First-principles data

Ti5Pd (space group #65), +3% strain along the [100] axis, no transverse cell relaxation; LDA (VWN); D(E) averaged from about 0.2 eV below to about 0.2 eV above EF: 1.548 states/eV per atom
SrCa2Te3 (space group #164); PBEsol; formation energy per atom: -1.68 eV per atom
Hf2V2N3 (space group I4/mmm); PBEsol; minimum optical phonon frequency ω_min at the Γ point (imaginary modes negative): 146.4 cm^-1; e-ph resistivity at room temperature (I ∥ ab): 39.98 micro-ohm cm; c-axis electron-phonon resistivity at room temperature: 24.36 micro-ohm cm; electron-phonon coupling parameter: 0.539; electron mean free path at room temperature: 3.893 nm
NaZnSb (space group #194); RS-DDH+SOC; theoretical band-gap energy: 1.12 eV
Al2B4As3Sb3 (space group P3m1), on the lattice of Ga2B4As3Sb3; r²SCAN; minimum optical phonon frequency ω_min at the Γ point (imaginary modes negative): 52.91 cm^-1
Hf2CrPd (space group #225); r²SCAN (remark: without LO-TO splitting); ω_max(Γ): 204 cm^-1
K2PtS2 (space group Cmc21), at 1 GPa; PBEsol (remark: without LO-TO splitting); ω_max(Γ): 358 cm^-1
Ta3Zr5 (space group #123); HSE06 (remark: doubtful: it relaxed to a cell whose proportions differ from the given one's by over 8%); D(E) averaged from about 0.2 eV below to about 0.2 eV above EF: 1.166 states/eV per atom
In2B2P3As (space group #115); r²SCAN; formation energy per atom: 0.00 eV per atom
Ba2SrAu (space group #123); HSE06; atomic volume: 46.2 Å3/atom
Tl2In3P3S3 (space group #6); r²SCAN; theoretical lowest direct bandgap: 0.627 eV
Ti2Ge (space group #194), at the lattice parameters of Ti2Sn; r²SCAN; magnetization M: 0.05 μ_B/atom
Li2O (space group #136), (001) biaxial strain, ε = +3%; r²SCAN; E_strain: 6.743 meV/atom; mean in-plane stress (negative in compression): 4.094 GPa
AuPbCl3 (space group Pm); PBEsol; theoretical band-gap energy: 3.02 eV
stannite Cu2HgSiTe4 (space group #121); PBEsol; minimum optical phonon frequency ω_min at the Γ point (imaginary modes negative): 35.84 cm^-1
MgMnPt2 (space group #47), 1.5 GPa; PBEsol+DMFT; largest paramagnetic-state d-shell local moment at long times: 3.935 Bohr magnetons; largest equal-time local magnetic moment of any d shell: 4.029 Bohr magnetons
Au2Bi2O2SSe (space group #99); r2SCAN+rVV10; minimum optical phonon frequency ω_min at the Γ point (imaginary modes negative): -119.1 cm^-1
PtAu2Zn (space group #99); r²SCAN; electrical resistivity at 300 K: 5.2 micro-ohm cm
As2OSeS (space group P1); PET-MAD-S 1.6+D3(BJ) (machine-learned potential); atomic volume: 21.7 Å3/atom
CoPdNi2N (space group #123); HSE06; formation energy per atom: -0.18 eV per atom
GeIn2Te4 (space group #166); r2SCAN+rVV10; D(E) averaged from about 0.2 eV below to about 0.2 eV above EF: 0.193 states/eV per atom
KLaTi2O6 (space group #12); TM; atomic volume: 17.0 Å3/atom
AgAlTe2 (space group I-42d), -0.8% biaxial strain in the (110) plane; r²SCAN; theoretical band-gap energy: 1.72 eV [experimental value: unstrained AgAlTe2 (I-42d): band gap = 2.27 eV (300 K, room-temperature measurement quoted from Tell et al.)]
CaMo2O4 (space group #141); BEEF-vdW; atomic volume: 12.3 Å3/atom
Zr4AuSnC2 (space group #187); HSE06; D(E) averaged from about 0.2 eV below to about 0.2 eV above EF: 0.516 states/eV per atom
Ti4Ni3 (space group #191); PBEsol+DMFT; largest paramagnetic-state d-shell local moment at long times: 0.192 Bohr magnetons; largest equal-time local magnetic moment of any d shell: 1.666 Bohr magnetons; mass enhancement m*/m: 1.244
ordered Ga0.625Al0.375N (space group #160); PBEsol; formation energy per atom: -0.90 eV per atom
SnPb4S2Se3 (space group Imm2); r²SCAN (remark: doubtful); hole effective mass mh* harmonically averaged over directions: 0.115 m_0
Li5PS (space group #123), uniaxially strained by +1.6% along [001]; r2SCAN+D3(BJ)-ATM; theoretical band-gap energy: 1.80 eV
CdPb3Sn2S6 (space group #6), 3 GPa; SevenNet-0 (machine-learned potential) (remark: without LO-TO splitting); ω_max(Γ): 241 cm^-1
In2Al4N5P (space group #156), at the lattice parameters of Ga2Al4N5P; r²SCAN; minimum optical phonon frequency ω_min at the Γ point (imaginary modes negative): 30.62 cm^-1
V2Ru3Zn (space group P4/mmm); BEEF-vdW; D(E) averaged from about 0.2 eV below to about 0.2 eV above EF: 0.714 states/eV per atom